Computed values

BaFeRhP2 (I-4m2) by DFT-HSE06 → elastic constant C33 131.9 GPa, elastic constant C44 44.00 GPa, Poisson's ratio (Hill average) 0.241, longitudinal speed of sound in a polycrystal 5.329 km/s, transverse speed of sound in a polycrystal 3.112 km/s, elastic Debye temperature 387.9 K
Na3SbSe4 (I-42m) by DFT-r2SCAN → formation energy -0.83 eV/atom
AlB2P3 (P3m1) by PET-MAD-S 1.6 (machine-learned potential) → volume 14.3 Å³/atom
CuCN (P6mm) by optB88-vdW (remark: doubtful: it relaxed to a cell whose proportions differ from the given one's by over 8%) → calculated band gap 1.10 eV
rock-salt BaO (Fm-3m), +1.2% biaxial strain in the (001) plane by DFT (LDA) (remark: without LO-TO splitting) → highest zone-center phonon frequency 139 cm-1; vs experimental value: unstrained BaO (Fm-3m): highest zone-centre phonon = 146 cm⁻¹ (infrared TO mode)
CaGa2O4 (Cmcm), on the lattice of CaIn2O4 by DFT-PBEsol (remark: without LO-TO splitting) → highest zone-center phonon frequency 505 cm-1
CsCuAlF6 (C2) by DFT-r2SCAN → formation energy -3.02 eV/atom
In3AlAs4 (P3m1), +0.75% biaxial strain in the (0001) plane by DFT-PBEsol (remark: doubtful: the gap is so narrow that the bands may be crossed or inverted) → calculated smallest direct gap 0.032 eV
SrIn2O4 (Fd-3m) by HSE06+BSE → refractive index at 589 nm with excitons 2.089
RbCsZn2P2 (P-3m1) by DFT-PBEsol → mean electron effective mass 0.36 m_e
BaLi4As2 (R-3m) by DFT-r2SCAN → hole mass (harmonic mean over directions) 0.429 m_e
Li2CdSnTe4 (I-4) by DFT-r2SCAN → volume 33.4 Å³/atom
Sr5LaMg2Ag4 (I4/mmm) by HISS → density of states within about 0.4 eV of the Fermi level 0.707 states/eV per atom
B1 InN, biaxially strained by -0.8% in the (110) plane by optB88-vdW → density of states within about 0.2 eV of the Fermi level 0.102 states/eV per atom, energy relative to the unstrained cell 1.737 meV/atom, mean in-plane stress, positive in tension -2.685 GPa
NiLuZn (P-62m) by DFT-PBEsol → calculated band gap 0.00 eV
Cd4SSe3 (Pm), +1.6% (001) biaxial strain, out-of-plane dimension fixed by DFT (LDA) → calculated smallest direct gap 0.458 eV
AuAlS2 (I-42d) by rSCAN → formation energy -0.74 eV/atom
MgHg3O4 (P-43m) by GAM (remark: doubtful: the cell is unstable against strain in DFT) → bulk modulus 81 GPa
ScPd2Cu (P4/mmm) by PET-OMat-S (machine-learned potential) → formation energy -0.70 eV/atom
Cs2AgIrCl6 (P-3m1) by DFT-HSE06 → volume 31.7 Å³/atom
ZnS (P63mc), biaxially strained by +1% in the (0001) plane by DFT-PBEsol → volume 19.5 Å³/atom; vs experimental value: unstrained ZnS (16-layer polytype, P63mc): volume = 19.78 Å³/atom (diffraction)
SiC (Imm2), biaxially strained by +0.8% in the (100) plane by evGW0@r2SCAN → calculated band gap 1.19 eV; vs experimental value: unstrained SiC (6H, P63mc): band gap = 2.9 eV (298 K)
Sc4Ga2N (I4/mmm) by DFT-HSE06 → lowest optical phonon at the zone centre (negative if imaginary) 119.5 cm⁻¹
Fr2CsRbPt2H4 (Amm2) by DFT-r2SCAN → mean electron effective mass 0.46 m_e